| Crystal | Space group | Case | Method | Remark | Result | observed |
|---|---|---|---|---|---|---|
| ZrVSi$_2$ | Pmn2$_1$, No. 31 | (1 0 0) surface plane, 7.3 Å film | WC | - | calculated band gap 0.00 eV | - |
| CoNi$_2$Al$_3$ | P$\bar{3}$m1, No. 164 | neutral nickel monovacancy, 36-atom cell, from the pure elements | DFT (PBEsol) | - | defect formation energy 1.06 eV | - |
| LiAl$_3$ | - | slab cut parallel to the (111) plane, about 12 Å thick, with Mg for the outermost Al | DFT (PBEsol) | doubtful | density of states within about 0.2 eV of the Fermi level 0.349 states/eV per atom | - |
| Hf2ZrS6 | P-31m | sheet, 1 layer | SevenNet-0+D3(BJ) (machine-learned potential) | - | cleavage energy 0.42 J/m² | - |
| Cd$_2$SSe | P$\bar{4}$m2, No. 115 | neutral sulfur-on-selenium antisite defect, under +1.5% of biaxial strain in the (001) plane, 32-atom cell | DFT (PBEsol) | - | calculated widest gap near the Fermi level 0.655 eV; calculated gap between filled and empty levels 0.655 eV | - |
| GaAl | R$\bar{3}$m, No. 166 | (10$\bar{1}$0) surface plane, 10.1 Å film | optB86b-vdW | doubtful: it includes the strain energy of another functional's geometry | surface energy 0.76 J/m² | - |
| SnGeS$_2$ | Pmc2$_1$, No. 26 | two-dimensional structure, 1 layer | rev-vdW-DF2 | - | cleavage energy 0.53 J/m² | - |
| Y$_2$AlGaO$_6$ | R3, No. 146 | - | DFT (PBEsol) | - | energy of formation -3.11 eV per atom | - |
| Nb$_2$AsP | Imm2, No. 44 | (0 1 0) surface plane, 3.4 Å film | DFT (PBE) | - | ionization potential 4.86 eV | - |
| ZrTiN2 | R-3m | (11-20) surface, 6.2 Å film | DFT (LDA) | - | work function 2.91 eV | - |
| Ca$_2$Mn$_3$O$_8$ | C2/m, No. 12 | - | hybrid DFT (HSE06) | not the ground state | largest spin moment on one atom 2.630 μB | ordered moment 2 μB (for Mn, 4 K, neutron powder diffraction) |
| MgZnSi2N4 | Pc | - | B3LYP | - | calculated band gap 5.51 eV | - |
| V$_2$Al$_5$ | P4/mbm, No. 127 | (1 0 0) surface plane, 9.0 Å film | revPBE | - | work function 3.79 eV | - |
| Sn$_4$TeS$_3$Se$_4$ | P3m1, No. 156 | two-dimensional structure, 1 layer | revPBE+D3(BJ) | - | electron affinity 5.17 eV | - |
| CrMnSb$_2$ | P$\bar{3}$m1, No. 164 | - | DFT (PBE) | - | density of states within about 0.4 eV of the Fermi level 0.617 states/eV per atom; spin polarisation near the Fermi level 10.11 %; largest spin moment on one atom 3.160 μB | - |
| GeNiSi | F$\bar{4}$3m, No. 216 | - | AM05 | - | density of states within about 0.2 eV of the Fermi level 0.336 states/eV per atom; mean Fermi velocity 7.794 10⁵ m/s | - |
| Te$_8$Se | C2, No. 5 | (1 0 0) surface plane, 7.4 Å film | HSE06@PBE | - | calculated band gap 1.21 eV | - |
| Mn2FeCo | Immm | - | MEAM (force field) | - | lowest optical phonon at the zone centre (negative if imaginary) 75.89 cm⁻¹ | - |
| octalithium stannate | R$\bar{3}$, No. 148 | lead at the lithium position (3-fold site), 12.5% Pb | PW91 | doubtful: the moment doesn't fit the electron count, so bands are partly filled on this k-mesh | net spin moment of the cell 0.676 μB; largest spin moment on one atom 0.130 μB | - |
| face-centered cubic copper | - | - | DFT (PBE) | - | volume 12.0 Å³ per atom | volume 11.81 Å³/atom (diffraction) |
| ZrWC2 | P-6m2 | (11-20) surface, 7.7 Å film | DFT (PBEsol) | - | work function 3.90 eV | - |
| wurtzite GaP | P63mc | - | GFN1-xTB (tight binding) | - | volume 22.5 Å³ per atom | GaP (F-43m): volume 20.24 Å³/atom (diffraction) |
| Pt$_5$Cu$_3$Al$_2$ | C2/m, No. 12 | zinc at the platinum position (next to 2 Al, 4 Cu and 6 Pt), 6.67% Zn | DFT (PBE) | - | density of states within about 0.4 eV of the Fermi level 0.481 states/eV per atom | - |
| MnFePdNi | Pmm2, No. 25 | (1 1 0) surface plane, 6.4 Å film | DFT (PBEsol) | - | mean distance to the nearest neighbour 2.479 Å; distance between the film's outermost nuclei 4.519 Å; shortest distance between two atoms 2.410 Å | - |
| ScSb$_3$Se$_4$Te$_2$ | Cm, No. 8 | neutral scandium self-interstitial, 30-atom cell, from the pure elements | PET-OMat-S+D3(BJ) (machine-learned potential) | - | defect formation energy -1.48 eV | - |
| KH$_2$P | P2$_1$/m, No. 11 | - | DFT (r2SCAN) | - | volume 20.3 Å³ per atom | - |
| LiSc$_2$Pt | Fm$\bar{3}$m, No. 225 | (1 1 0) surface plane, 4.6 Å film | DFT (LDA) | - | work function 3.57 eV | - |
| SnZnS$_2$ | R3m, No. 160 | two-dimensional structure, 1 layer | DFT (LDA) | doubtful | electron affinity 4.61 eV | - |
| In$_3$GaAs$_4$ | Amm2, No. 38 | - | DFT (PBE) | - | volume 28.4 Å³ per atom | - |
| Ni$_3$Fe | I4/mmm, No. 139 | (1 0 0) surface plane, 7.1 Å film | DFT (LDA) | - | work function 4.63 eV | - |
| AlAsN$_2$O | Cc, No. 9 | mercury at the aluminum position, 1 in 6 | PBE0 | - | calculated widest gap near the Fermi level 2.908 eV; calculated gap between filled and empty levels 1.824 eV; net spin moment of the cell 1 μB; largest spin moment on one atom 0.367 μB | - |
| alpha-quartz silica | P3$_2$21, No. 154 | (0001) surface plane, 11.0 Å film | DFT (PBE) | doubtful | mean distance to the nearest neighbour 1.613 Å | - |